DFT results

| formula | space group | case | theory | remark | result | observed |
|---|---|---|---|---|---|---|
| rhombohedral Cd3Al2O6 | R3m | - | MACE-MPA-0 (machine-learned potential) | - | single-crystal elastic constant C44 9.64 GPa | - |
| SrZn2N2 | P-3m1 | - | DFT (PBE) | - | hole effective mass m_h* harmonically averaged over directions 0.179 m_e | - |
| monoclinic MgCu2TiO4 | C2/m | +3% biaxial strain in the (100) plane, other dimensions held | DFT (PBE) | - | average nearest-neighbour interatomic distance 1.908 angstrom; smallest first-neighbour distance of oxygen 1.859 angstrom; longest center-to-vertex distance in the O coordination polyhedron 2.198 angstrom | - |
| ThCN | C2/m | +2% biaxial strain in the (100) plane, other dimensions held | DFT (PBEsol) | - | energy relative to the unstrained structure 9.978 meV per atom; mean biaxial stress (tension positive) 4.622 GPa | - |
| C5Si | P3m1 | +1.5% biaxial strain in the (0001) plane, other dimensions held | non-SCC DFTB+LJ (tight binding) | - | hole effective mass m_h* harmonically averaged over directions 0.508 m_e; energy relative to the unstrained structure 6.138 meV per atom; mean biaxial stress (tension positive) 8.171 GPa | - |
| hexagonal SrMnS3 | P63mc | - | MACE-MPA-0 (machine-learned potential) | - | ΔE_f -1.1 eV per atom | - |
| rhombohedral CSi4 | R-3m | - | PET-OMAD-S (machine-learned potential) | - | atomic volume 16 Å^3/atom | - |
| InAlPSb | Pmm2 | - | DFT (PBE) | - | atomic volume 28 Å^3/atom | - |
| rhombohedral Ag3Co3Sn2 | R-3m | - | PET-OMat-S (machine-learned potential) | without LO-TO splitting | highest optical phonon frequency at Γ 198 cm^-1 | - |
| W2Re | Fmmm | +2% biaxial strain in the (001) plane | DFT-LDA | - | density of states within about 0.2 eV of the Fermi energy 0.796 states/eV per atom; average v_F 6.502 10⁵ m/s | - |
| wurtzite ZnTe | P63mc | - | DFT (PBEsol) | - | atomic volume 28 Å^3/atom | volume = 27.59 Å³/atom (diffraction) |
| greenockite (CdS) | - | - | DFT (PBE) | without LO-TO splitting | highest optical phonon frequency at Γ 280 cm^-1 | CdS (F-43m): highest zone-centre phonon = 246 cm⁻¹ (film, 4.1 nm, 100 K, in situ resonant Raman) |
| CdHgZn6S8 | P3m1 | - | DFT (PBEsol) | - | hole effective mass m_h* harmonically averaged over directions 0.452 m_e | - |
| hexagonal Sr3ReH7 | P63/mmc | +3% uniaxial strain along [0001] | GLLB-SC | - | hole effective mass m_h* harmonically averaged over directions 2.799 m_e | - |
| hexagonal Li2SeO | P63mc | - | DFT-LDA | - | ΔE_f -1.2 eV per atom | - |
| LiCaCrF6 | P-31c | spins ferromagnetic | DFT (PBEsol) | - | ΔE_f -3.2 eV per atom | - |
| cubic Mo3Ti | Pm-3n | - | DFT (PBE) | - | Hill-averaged shear modulus G_H 65.61 GPa; E_Hill 178.5 GPa; single-crystal elastic constant C11 395.4 GPa; single-crystal elastic constant C12 121.8 GPa; single-crystal elastic constant C44 38.15 GPa; Poisson's ratio (Voigt–Reuss–Hill average) 0.360 | - |
| rhombohedral SbIn3O6 | R3 | - | DFT (PBE) | - | electron effective mass m* 1.19 m_e | - |
| monoclinic Si5GeP8 | Pm | - | DFT (PBEsol) | - | ρ 2.756 g/cc; average nearest-neighbour interatomic distance 2.237 angstrom; a-axis lattice constant 9.467 angstrom; length of lattice vector b 3.557 angstrom; length of lattice vector c 9.472 angstrom; conventional unit-cell parameter β 119.5 ° | - |
| trigonal InGaNAs | P3m1 | +2.4% uniaxial strain along [11-20] | r2SCAN meta-GGA | - | density of states within about 0.2 eV of the Fermi energy 0.112 states/eV per atom | - |
| orthorhombic MnFe2Ni5 | C222 | - | MACE-MPA-0 (machine-learned potential) | - | Hill-averaged shear modulus G_H 89.28 GPa; E_Hill 228.0 GPa; Poisson's ratio (Voigt–Reuss–Hill average) 0.277; v_L (polycrystal) 5.892 km s⁻¹; transverse elastic wave velocity in the polycrystal 3.274 km s⁻¹; Debye temperature from elastic constants 481.4 K | - |
| Pb3MgNb2O9 | P-3m1 | - | r2SCAN meta-GGA | - | hole effective mass m_h* harmonically averaged over directions 0.489 m_e | - |
| Mg4TiSiO8 | P3m1 | - | r2SCAN meta-GGA | - | ΔE_f -3.1 eV per atom | - |
| tetragonal CrTi3MoN5 | I4mm | - | PET-OMat-S (machine-learned potential) | not the ground state | Hill-averaged shear modulus G_H 105.2 GPa; E_Hill 278.8 GPa; single-crystal elastic constant C11 439.3 GPa; single-crystal elastic constant C12 209.9 GPa; single-crystal elastic constant C13 150.3 GPa; single-crystal elastic constant C33 500.6 GPa | - |